Simulation summary

Q: What does r2SCAN meta-GGA give for Ti2TaO (R-3m)?
A: The formation energy is -1.43 eV/atom.

Q: What does DFT (PBEsol) give for Zr6TcSb2 (P-62m)?
A: The cell volume per atom is 21.1 A^3/atom.

Task: estimate the DD-r2SCANH with spin-orbit coupling result for chalcopyrite CuInS2.
Answer: calculated band gap E_g 1.05 eV
As measured, it has a band gap of 1.5 eV (chalcopyrite, 298 K).

Q: What does r2SCAN meta-GGA give for CsKWO4 (Cmcm)?
A: The ε(0) is 6.4.

Q: What does HSE06 hybrid DFT give for Ba(N3)2 (C2/m)?
A: The cell volume per atom is 18.2 A^3/atom.

Task: estimate the r2SCAN, fully quasi-harmonic result for Th3Si2 (P4/mbm).
Answer: direction-averaged CLTE at 300 K (full QHA with r2SCAN) 8.3 ppm/K

Q: What does a Pourbaix diagram (r2SCAN, with tabulated energies of ions and oxides) give for ScVB4 (P6/mmm) (pH: 7)?
A: The thermodynamic driving force for aqueous decomposition at pH 7 and a potential of 1.23 V is 6.50 eV/atom, the fraction of non-O, non-H atoms dissolved or released as gas at pH 7 and 1.23 V is 67 % and the volume ratio of oxygen-containing solid products to the parent phase at pH 7 and 1.23 V is 2.0.

Task: estimate the DFT (PBE) result for CsTlPo4 (P4/mmm).
Answer: net magnetization 0.00 μ_B/atom

Q: What does HSE06 hybrid DFT give for BaZnBe2O4 (P-62c)?
A: The calculated band gap E_g is 4.38 eV.

Q: What does DFT (PBEsol) give for CsNb9S18 (P-6m2) (wavelength: 555, thickness: 200)?
A: The a* is -1, the b* component in CIE L*a*b* color space is -12, the metric chroma (C*) is 12, the solar-weighted absorptance of a planar surface is 73 %, the visible light transmittance of a film 200 nm thick is 32 % and the width of the energy window where the principal components of Re ε differ in sign is 0.66 eV.

Task: estimate the r2SCAN meta-GGA result for Li2Ga (Cmcm).
Answer: cell volume per atom 15.3 A^3/atom
In experiments on it, the volume is 15.83 Å³/atom (diffraction).

Task: estimate the harmonic phonons in HSE06 (as a correction to r2SCAN's) result for Cs4Cu2PdS6 (C2/m) (element: Cu).
Answer: lowest zone-center optical phonon frequency (HSE06, imaginary shown as negative) 17 cm⁻¹, HSE06 highest zone-center phonon frequency without the non-analytical correction 392 cm⁻¹, lowest phonon frequency at cell-doubling wavevectors (HSE06, negative if imaginary) 9 cm⁻¹, HSE06 most negative phonon frequency (0 if no imaginary modes) 0 cm⁻¹, HSE06 maximum phonon frequency ω_max 400 cm⁻¹ and first moment of the normalized HSE06 phonon DOS 160 cm⁻¹

Q: What does phonons alone in PBEsol, at 300 K give for LaY (P6_3/mmc)?
A: The electron λ_mfp(300 K) is 2.3 nm.

Task: estimate the r2SCAN meta-GGA result for Dy5S6 (C2/m).
Answer: ρ 6.72 g/cm³, energy relative to the most stable decomposition products -11 meV atom⁻¹ and density of states at the Fermi energy 0.35 per eV per atom

Q: What does r2SCAN meta-GGA give for β1-NiZn (P4/mmm)?
A: The formation energy is -0.25 eV/atom.

Task: estimate the HSE06 hybrid DFT result for Na6Nb3SbO4(PO4)6 (P1).
Answer: calculated minimum direct energy gap 3.29 eV and calculated band-gap energy (incl. SOC) 3.27 eV

Q: What does r2SCAN+rVV10 give for NaPo (P6_3/mmc)?
A: The formation energy is -0.68 eV/atom.

Task: estimate the r2SCAN meta-GGA result for La17Sc15O48 (P-1).
Answer: ε(0) 34.4

Q: What does r2SCAN meta-GGA give for PrYO3 (Pnma) (remark: 4f moments left out)?
A: The net magnetization is 0.00 μ_B/atom.

Q: What does r2SCAN meta-GGA give for Y3Pt2 (R-3)?
A: The signed spin polarisation of the current (majority +, minority −) is 0.0 %, the ħω_p (minimum over directions) is 1.71 eV, the largest principal value of the plasma frequency tensor is 2.02 eV, the ρλ is 27.4 10⁻¹⁶ Ω m², the (ρλ)_min (best transport axis) is 23.5 10⁻¹⁶ Ω m² and the resistivity–mean free path product along the least favorable axis is 29.8 10⁻¹⁶ Ω m².

Q: What does r2SCAN+U give for Li2UO4 (R-3m)?
A: The net magnetization is 0.00 μ_B/atom.

Q: What does DFT (PBEsol) give for ZrAu2Zn (P4/mmm)?
A: The Allen–Dynes logarithmic average frequency is 9.1 meV, the clean-limit London penetration depth is 37 nm, the ξ_clean is 784 nm, the twice the first moment of the Eliashberg function α²F(ω) is 82 meV² and the B_c(0 K) is 9 mT.

Q: What does r2SCAN meta-GGA give for ThC3 (C2/m)?
A: The formation energy is -0.06 eV/atom.

Task: estimate the r2SCAN meta-GGA result for Li2BaBi2 (P4/nmm).
Answer: cell volume per atom 28.4 A^3/atom